According to PBEsol, trigonal Sn2InCo9 (space group P-3m1, #164) (constrained to the Co9AuSn2 lattice) has a magnetic moment per atom of 1.01 μB/atom.
At the optB88-vdW level, CoRuNi2Cu8 (space group I4/mmm) shows a magnetic moment per atom of 0.22 μB/atom.
According to r2SCAN+SOC, tetragonal CoFe2ScC (space group P4/mmm, #123) has a magnetic moment per atom of 1.04 μB/atom.
According to BEEF-vdW, tetragonal AuPt4CrP (space group P4/mmm, #123) has a magnetic moment per atom of 0.56 μB/atom.
At the PBEsol+SOC level, CoPd7 (space group Fm-3m) (remark: doubtful) shows a magnetic moment per atom of 0.49 μB/atom.
According to HSE06, cubic CoRhMnGe (space group F-43m, #216) (-2% [111] uniaxial strain) has a magnetic moment per atom of 1.29 μB/atom. In experiments on CoRhMnGe (LiMgPdSn-type (Y-type) cubic Heusler, F-43m), the saturation moment per atom is 1.225 μB (5 K, vibrating sample magnetometry up to 50 kOe).
According to r2SCAN, rhombohedral Co7Mo3W2Ta (space group R3m, #160) has a magnetic moment per atom of 0.79 μB/atom.
At the r2SCAN level, trigonal Al2FeV3C2 (space group P3m1, #156) ((0001) plane strained biaxially by +2%, remaining dimensions unchanged) shows a magnetic moment per atom of 0.23 μB/atom.
At the LDA level, W4Fe5Ge (space group P4/mmm) shows a magnetic moment per atom of 0.68 μB/atom.
According to r2SCAN, rhombohedral GaMn4V3 (space group R-3m, #166) (constrained to the V3Mn4Si lattice) (remark: doubtful) has a magnetic moment per atom of 0.31 μB/atom.
According to optB86b-vdW+U+SOC, GdCoGe3 (space group I4mm) (on the lattice of LaCoGe3) has a magnetic moment per atom of 1.40 μB/atom.
According to LDA (VWN), Au5Co (space group Cmmm) has a magnetic moment per atom of 0.27 μB/atom.